Simulation summary

At the DFT-PBEsol level, magnesium ditantalate (P4<sub>2</sub>/mnm) (+1.6% axial strain in the [001] direction) shows a calculated direct gap E<sub>g</sub>,dir of 2.949 eV. Experiment gives unstrained MgTa2O6 (P42/mnm) a band gap of 4.28 eV (absorption edge in optical transmission).
According to PBE0@PBE, C<sub>5</sub>N<sub>8</sub>Sn (I-4) has a calculated direct gap E<sub>g</sub>,dir of 2.922 eV.